First-principles data

1T-titanium(IV) telluride, Bi-for-Te substitution, 12.5% Bi doping, -1.6% biaxial strain in the (0001) plane; LDA; density of states N(E) averaged over approximately EF ± 0.4 eV 0.543 states/eV per atom
gallium monoarsenide (GaAs); WC; average volume per atom 23.0 Å^3/atom; vs experiment: volume 22.59 Å³/atom (diffraction)
boron monophosphide (BP) (space group P63/mmc), free-standing 2D crystal, 1L; HSE06; EA 4.07 eV
Al5 As3 Ga1 P3 (space group Pmm2); PET-OMat-S (machine-learned potential); longitudinal sound velocity vl (polycrystalline) 6.303 km s⁻¹; speed of sound (shear waves, polycrystal) 3.619 km s⁻¹; ΘD (elastic) 426.0 K
O5 Ta1 V1(010) surface (space group P21/m), 7.4 Å slab; PET-OMat-S+D3(BJ) (machine-learned potential); surface energy σ 0.73 J/m2
Pb3 Se2 Te1(010) surface (space group P21/m), 8.8 Å slab; PBE; EA 3.77 eV
alpha-trisilicon tetranitride, C-for-N substitution (site 4 of 4), substituted fraction x = 1/16; PBE+D3 (remark: doubtful: it includes the strain energy of another functional's geometry); substitution energy 3.77 eV
alpha-stannous selenide, free-standing 2D crystal, N = 2 layers; LDA; valence band maximum below the vacuum level 4.56 eV; vs experiment: SnSe (orthorhombic (GeS-type, Pnma)): ionisation energy 4.92 eV ((100) face, XPS secondary cut-off)
Ge3 Si1 (space group C2/m), neutral vacant Si site, in-plane biaxial strain of +0.8%, (100) orientation (pseudocubic {111}), 32-atom simulation cell, Si-rich growth conditions; PET-OMat-S (machine-learned potential); formation energy E_f 2.54 eV
AgNiAl (space group I4mm), (110) surface, 4.2 Å film; r²SCAN; work function 4.40 eV
antiferrodistortive strontium titanium trioxide, In-for-Ti substitution, substituted fraction x = 1/8; vdW-DF (remark: doubtful); net spin magnetisation per cell 0.144 Bohr magnetons; maximum site-projected spin moment 0.009 Bohr magnetons
Ni1 Pt3 Si4(010) surface (space group P21/m), 8.8 Å slab; PBEsol; surface energy σ 1.79 J/m2
Al1 Cu1, (100) surface slab, thickness t ≈ 9 Å; PBE; calculated energy gap 0.00 eV
O4 Si1 Sn1(100) surface (space group P-421m), 6.8 Å slab; PBE+D3; EA 5.85 eV
Nb5 P6 Ta1(010) surface (space group Imm2), 5.0 Å slab; r²SCAN; work function 4.61 eV
Al5 N6 Sc1 (space group R3), O-for-N substitution (site 4 of 4), substituted fraction x = 1/12; SevenNet-0 (machine-learned potential); substitution energy -2.19 eV
Cd1 Sb2 Sn1(11-20) surface (space group R3m), 7.1 Å slab; PET-OMAD-S (machine-learned potential); surface energy σ 0.38 J/m2
Ti1 W3(100) surface (space group C2/m), 13.4 Å slab; r²SCAN; mean nearest-neighbor separation 2.688 Å; film thickness measured between the outermost atomic centers 11.15 Å; minimum interatomic distance 2.643 Å
Ag2 Al1 F5 (space group P4/mmm); PBEsol (remark: doubtful); hole effective mass (harmonic mean over directions) 2.232 m_0
B2 CoAl (space group Pm-3m); SCAN (remark: doubtful); density of states N(E) averaged over approximately EF ± 0.4 eV 0.363 states/eV per atom
Cs2 Cu1 Nb1 Se4(100) surface (space group Fddd), 5.7 Å slab; PBE; valence band maximum below the vacuum level 3.81 eV
2H-stannic sulfide (space group P-3m1), free-standing 2D crystal, N = 2 layers; PBE+D3; EA 5.40 eV; vs experiment: SnS2 (P-3m1): electron affinity 4.24 eV
ditantalum silicide (Ta2Si) (space group Ibam), Ga-for-Si substitution, (100)-oriented, in-plane biaxial strain of -1%, 1 of 8 sites doped; MACE-MPA-0 (machine-learned potential); substitution energy 1.09 eV
Al1 B1 N2, (11-20) surface slab, approximately 9 Å thick, {110} in cubic notation, with antimony replacing the outermost nitrogen; PBE; mean nearest-neighbor separation 1.668 Å; height difference Δz between the highest and lowest atoms 9.788 Å; separation between a replacement atom and the closest atom in the rest of the thin film 2.327 Å